Calculated properties

r²SCAN+rVV10 predicts that Au4BaSb4 [P42/n] has a ρλ along the worst axis of 71.0 ×10⁻¹⁶ Ω m². r²SCAN+U+rVV10 predicts that ordered MnI0.5Br1.5 [P-3m1] has an effective mass of electrons of 1.90 m0. DFT (r2SCAN) gives BCo2HfSi [I4mm] a ΔHf of -0.63 eV per atom. DFT (r2SCAN) predicts that AlTi2W [Fm-3m] has a 400–700 nm absorption cross section per volume of a sphere in water in the small-particle limit of 12 μm²/μm³ and a 700–1350 nm absorption cross section per volume of a sphere in water in the small-particle limit of 3.4 μm²/μm³. DFT (r2SCAN) predicts that VPd6In [P4/mmm] has an average partial charge on vanadium by Bader partitioning of 1.30 e, an average partial charge on palladium by Bader partitioning of -0.35 e and an average partial charge on indium by Bader partitioning of 0.82 e. r²SCAN + spin-orbit coupling gives Cs2F6Tl2Zn [C2/m] a valence-band spin splitting Δv of 0.00 meV, a valence-band spin-splitting constant of 0.00 eV Å, a spin-orbit-induced spin splitting in the conduction band of 0.00 meV and a conduction-band spin-splitting coefficient α of 0.00 eV Å. DFT (r2SCAN) predicts that AgIrZn2 [P4/mmm] has a minimum Ir–Zn interatomic distance of 2.59 angstrom and a minimum Ag–Zn interatomic distance of 2.75 angstrom. r²SCAN+rVV10 gives BrI2OTa [C2/m] an occupation n_5d per Ta atom of 2.8, a normalized first moment of the occupied Ta 5d projected density of states about the VBM of -3.79 eV, an occupation n_2p per O atom of 4.8, a normalized first moment of the occupied O 2p projected density of states about the VBM of -4.26 eV, an occupation n_5p per I atom of 5.1 and a normalized first moment of the occupied I 5p projected density of states about the VBM of -2.06 eV. hybrid DFT (HSE06) predicts that Ba2VBr6 [P21/c] has a calculated direct gap Eg^dir of 4.27 eV. DFT (r2SCAN) gives Ni6CuAl5 [Immm] a 11 component of the elastic stiffness tensor in Voigt notation of 320 GPa, a 12 component of the elastic stiffness tensor in Voigt notation of 167 GPa, a 13 component of the elastic stiffness tensor in Voigt notation of 52.5 GPa, a 22 component of the elastic stiffness tensor in Voigt notation of 202 GPa, a 23 component of the elastic stiffness tensor in Voigt notation of 166 GPa and a 33 component of the elastic stiffness tensor in Voigt notation of 317 GPa. DFT (r2SCAN) gives CsMoO6P [Fddd] a bulk modulus divided by modulus of rigidity of 1.89, a longitudinal sound velocity of 4.54 km/s, a speed of sound (transverse waves) of 2.53 km/s, an average speed of sound of 2.82 km/s, a Debye temperature θD of 334 K and a minimum phonon thermal conductivity of 0.85 W/m-K. r²SCAN+rVV10 predicts that C13H7Cl3O3 [P-1] has a 24 component of the elastic stiffness tensor in Voigt notation of 1.9 GPa, a 25 component of the elastic stiffness tensor in Voigt notation of -1.8 GPa, a 26 component of the elastic stiffness tensor in Voigt notation of 0.0 GPa, a 34 component of the elastic stiffness tensor in Voigt notation of 12.4 GPa, a 35 component of the elastic stiffness tensor in Voigt notation of 1.3 GPa and a 36 component of the elastic stiffness tensor in Voigt notation of -0.8 GPa. DFT (r2SCAN) gives TiZn2Ga [P4/mmm] a ΔHf of -0.37 eV per atom. DFT (r2SCAN) predicts that Al5Ba5Ge [P-6m2] has an ε2^inter(3 eV) of 15 and an ε2^inter(5 eV) of 4.1. DFT (r2SCAN) predicts that Dy3Ga5O12 [Ia-3d] (remark: 4f levels left out) has an energy above the ground-state hull of 0.0 meV/atom and a D_calc of 7.40 g cm⁻³. In experiments on it, the density is 7.25 g/cm³ (garnet). r²SCAN+U predicts that F6MoSrTl [P-31c] has an energy above the ground-state hull of 66 meV/atom, a D_calc of 4.77 g cm⁻³ and a heat of formation with spin-orbit effects included of -3.019 eV per atom. DFT (r2SCAN) gives ordered Ta0.5Nb0.5O2 [I41md] a calculated bandgap energy of 0.37 eV. DFT (r2SCAN) predicts that Co4NbZn [F-43m] has a d ln M/d ln V of 1.64 and an inverse volume compressibility of 178 GPa. r²SCAN+rVV10 gives C6H10Cl6O2 [P21/c] a rate of change of the band gap with pressure of 26.5 meV/GPa, a calculated volume deformation potential of the band gap aV of -0.28 eV, a calculated dE_g^dir/d ln V of -0.10 eV and an inverse volume compressibility of 10.5 GPa. r²SCAN+U shifted to the HSE06 gap predicts that GaLa2NiO6 [C2/m] has a calculated onset–gap separation (E_onset − E_gap) of 0.59 eV, a lowest photon energy with direct absorption coefficient α_dir ≥ 10 μm⁻¹ of 2.21 eV, a direct absorption coefficient at 589 nm of 0.00 per μm and a photovoltaic efficiency limit of a 0.5 μm film from direct optical transitions of 13.2 %. DFT (r2SCAN) predicts that Au2Cs2Tl [C2/c] has a 400–700 nm absorption cross section per volume of a sphere in water in the small-particle limit of 27 μm²/μm³ and a 700–1350 nm absorption cross section per volume of a sphere in water in the small-particle limit of 7.9 μm²/μm³. DFT (r2SCAN) gives Ba3O9Rh2Zr [P63/mmc] an elastic shear modulus of 63.5 GPa, a Young's modulus of 166 GPa, a Poisson's ratio σ of 0.31, a D_calc of 6.77 g cm⁻³, an inverse volume compressibility of 141 GPa and a universal anisotropy index A^U of 0.16. r²SCAN+rVV10 gives Cl5NaPu [C2/c] an effective mass of electrons of 26.00 m0. DFT (r2SCAN) predicts that Nb2V4W5 [P-1] has an ε2^inter(3 eV) of 19 and an ε2^inter(5 eV) of 19. DFT (r2SCAN) predicts that Ca2P7Ru12 [P-6] has a R(450 nm) of 50 %, a R(550 nm) of 52 %, a R(633 nm) of 55 % and a R(650 nm) of 55 %. DFT (r2SCAN) gives B6Co2La5 [R-3m] a colour parameter L* of 80, a CIELAB a* of 1, a yellowness (b*) of -1 and a C* of 2. DFT (r2SCAN) predicts that cubic ruthenium ditelluride has an occupation n_4d per Ru atom of 7.5, a normalized first moment of the occupied Ru 4d projected density of states about the VBM of -1.49 eV, an occupation n_5s per Te atom of 1.8, a normalized first moment of the occupied Te 5s projected density of states about the VBM of -11.36 eV, an occupation n_5p per Te atom of 4.0 and a normalized first moment of the occupied Te 5p projected density of states about the VBM of -3.28 eV. r²SCAN+U shifted to the HSE06 gap gives CoF2 [P42/mnm] a long-wavelength refractive index of 1.54, an electronic dielectric constant of 2.38, a real refractive index (589 nm) of 1.55, an optical anisotropy Δn in the long-wavelength limit of 0.020, a birefringence Δn at 589 nm of 0.020 and an Abbe value of 67. In experiments on it, the refractive index is 1.547 (at 589 nm, along c) and the electronic permittivity is 2.25 (rutile, single crystal, in the basal plane, 300 K, infrared reflectivity). DFT (r2SCAN) gives EuO6Pb2Sb [R-3] an energy above the ground-state hull of 43 meV/atom, a cohesive energy of 4.61 eV per atom, a D_calc of 8.78 g cm⁻³ and a heat of formation with spin-orbit effects included of -1.806 eV per atom. r²SCAN+rVV10 gives Sr2Y2Bi2P [I4/mmm] an elastic shear modulus of 26.0 GPa, a Young's modulus of 65.5 GPa, a Poisson's ratio σ of 0.26, a D_calc of 5.67 g cm⁻³, an inverse volume compressibility of 45.3 GPa and a universal anisotropy index A^U of 1.6. r²SCAN + spin-orbit coupling gives NaAcTe2O8 [I-4] a valence-band spin splitting Δv of 91 meV and a spin-orbit-induced spin splitting in the conduction band of 0.00 meV. DFT (r2SCAN) gives N3NiZr6 [P21/m] an occupation n_3d per Ni atom of 8.8, an occupied Ni 3d band center relative to the Fermi level of -2.09 eV, an occupation n_4d per Zr atom of 2.8, an occupied Zr 4d band center relative to the Fermi level of -2.37 eV, an occupation n_2p per N atom of 4.1 and an occupied N 2p band center relative to the Fermi level of -4.91 eV.